When Cu3Mo2O8(OH)2 (P-1) is measured, the volume is 12.19 Å³/atom (296 K, diffraction).
Q: What does r²SCAN+U give for Cu3Mo2O8(OH)2 (P-1)?
A: The volume is 12.2 Å³ per atom.

Q: What does r²SCAN with spin-orbit coupling give for Cs2TiI6 (cesium titanium iodide) (Fm-3m) (temperature: 600, doping: 21)?
A: The conductivity mass with 10²¹ electrons per cm³ at 600 K is 4.63 mₑ, the peak power factor with electrons at 600 K for 10 fs is 16.8 μW/(cm K²), the peak power factor with electrons at 600 K for 10 fs along the best axis is 16.8 μW/(cm K²), the conductivity mass with 10²¹ holes per cm³ at 600 K is 1.43 mₑ, the peak power factor with holes at 600 K for 10 fs is 44.5 μW/(cm K²) and the peak power factor with holes at 600 K for 10 fs along the best axis is 44.5 μW/(cm K²).

Q: What does HSE06 hybrid DFT give for Cu8GeS6 (Pmn21)?
A: The calculated least direct gap is 1.81 eV.

When Li3AlH6 (R-3) is measured, the volume is 8.94 Å³/atom (diffraction).
Task: estimate the r²SCAN+rVV10 result for α-Li3AlH6.
Answer: volume 8.6 Å³ per atom

Q: What does r2SCAN meta-GGA give for Sc2O2S(10-10) (P63/mmc)?
A: The ionization energy is 5.99 eV.

Task: estimate the r2SCAN meta-GGA result for Li2MgSnS4 (I-4).
Answer: formation energy -1.22 eV per atom

Task: estimate the HSE06 hybrid DFT result for AlSbO3 (P21/c).
Answer: calculated least direct gap 3.56 eV, calculated band gap with spin-orbit coupling 3.53 eV, density 5.15 g/cm³ and energy above competing phases 111 meV/atom

Q: What does r2SCAN meta-GGA give for BaZnGeSe4 (Ama2)?
A: The formation energy is -1.12 eV per atom.

Q: What does r2SCAN meta-GGA give for HgGa4P4Se (R3m)?
A: The electronic permittivity by r2SCAN is 9.79.

Task: estimate the MPB, on r²SCAN with the gap of HSE06 result for Sr3Hf2O7 (strontium hafnium oxide) (Cmcm).
Answer: shortest wavelength at which a waveguide's dispersion is anomalous 585 nm

Q: What does HSE06 hybrid DFT give for SrSc2O4 (Cmcm)?
A: The lattice thermal conductivity along a at 300 K by the Boltzmann equation in HSE06 is 10.72 W/(m K), the lattice thermal conductivity along b at 300 K by the Boltzmann equation in HSE06 is 6.65 W/(m K), the lattice thermal conductivity along c at 300 K by the Boltzmann equation in HSE06 is 7.50 W/(m K), the free path beyond which half of the heat is carried at 300 K by the Boltzmann equation in HSE06 is 29.0 nm, the mean lattice thermal conductivity with one isotope of each element at 300 K by the Boltzmann equation in HSE06 is 8.31 W/(m K) and the share of the heat-carrying phonons' scattering that is by four-phonon collisions at 300 K by the Boltzmann equation in HSE06 is 6.6 %.

Q: What does AMSET without the carriers' screening of phonons (r²SCAN's bands fitted to HSE06's, with spin-orbit coupling) give for CdBeSe2 (cadmium beryllium selenide) (I-42d) (temperature: 600, bands: hse06, carriers: electrons, doping: 19)?
A: The Seebeck coefficient with 10¹⁹ electrons per cm³ at 600 K by AMSET is -187 μV/K, the peak power factor with electrons at 600 K by AMSET is 3.7 μW/(cm K²), the peak power factor with electrons at 600 K by AMSET along the best axis is 4.0 μW/(cm K²), the ratio of the best axis's peak power factor with electrons at 600 K by AMSET to the worst axis's at that doping is 1.3 and the peak figure of merit with electrons at 600 K for an assumed lattice is 0.19.

Task: estimate the r2SCAN meta-GGA result for the (001) surface of Y-Au compound Y5Au2 (C2/c).
Answer: work function 3.26 eV

Task: estimate the the Bethe-Salpeter equation (on r²SCAN's bands) result for Ba4SrO5 (R-3m).
Answer: binding energy of the lowest singlet exciton by the Bethe-Salpeter equation 0.445 eV, height of the first bright exciton above the lowest singlet 218 meV, total oscillator strength of the first bright exciton 0.55 per nm³, best-polarised oscillator strength of the first bright exciton 0.8 per nm³ and height of the lowest singlet exciton above the lowest triplet 24.9 meV

Q: What does HSE06 hybrid DFT give for CaHfBr6 (P-31m)?
A: The calculated least direct gap is 3.88 eV and the calculated band gap with spin-orbit coupling is 3.85 eV.

Q: What does AMSET without the carriers' screening of phonons (r²SCAN's bands fitted to HSE06's, with spin-orbit coupling) give for MgZn3Se4 (magnesium zinc selenide) (I-42m)?
A: The share of polar phonons in the pure crystal's scattering of electrons at 900 K is 95 %, the ratio of the best axis's peak power factor with electrons at 900 K by AMSET to the worst axis's at that doping is 1.0, the peak power factor with electrons at 900 K by AMSET along the best axis is 4.7 μW/(cm K²), the conductivity with 10¹⁹ electrons per cm³ at 900 K by AMSET is 92 S/cm and the mobility with 10¹⁹ electrons per cm³ at 900 K by AMSET is 57 cm²/(V s).

Q: What does r2SCAN meta-GGA give for monoclinic Sr2ScSbO6?
A: The volume is 13.0 Å³ per atom.

Q: What does r2SCAN meta-GGA give for the (010) surface of EuRhIn2 (Cmcm)?
A: The surface energy is 0.84 J/m².

Q: What does r²SCAN+rVV10 give for Ba3SrCa2W2O12 (Pm)?
A: The calculated band gap is 3.38 eV.

Q: What does r2SCAN meta-GGA give for epsilon-In2S3(0001)?
A: The ionization energy is 6.86 eV.

Task: estimate the Boltzmann transport with scattering in proportion to the density of states (r²SCAN's bands fitted to HSE06's, with spin-orbit coupling) result for Zn2Ge2AsP3 (C2) (temperature: 300, bands: hse06, doping: 19).
Answer: Seebeck coefficient with 10¹⁹ electrons per cm³ at 300 K, with scattering in proportion to the density of states -243 μV/K and Seebeck coefficient with 10¹⁹ holes per cm³ at 300 K, with scattering in proportion to the density of states 149 μV/K

Task: estimate the r2SCAN meta-GGA result for CdAl4As4Se (R3m).
Answer: density 4.17 g/cm³, energy above competing phases 11 meV/atom and cohesive energy 3.59 eV/atom

Task: estimate the evGW0 from r²SCAN result for Ga4SnSb2Te (I-42m).
Answer: least direct gap by evGW0 0.80 eV

Task: estimate the r²SCAN, with independent particles result for the Ca-Au-Sn compound Ca3AuSn3 (C2/m).
Answer: film's extinction coefficient k at 193 nm 1.90, film's refractive index n at 193 nm 1.15 and thickness for an optical density of 3 at 193 nm 59 nm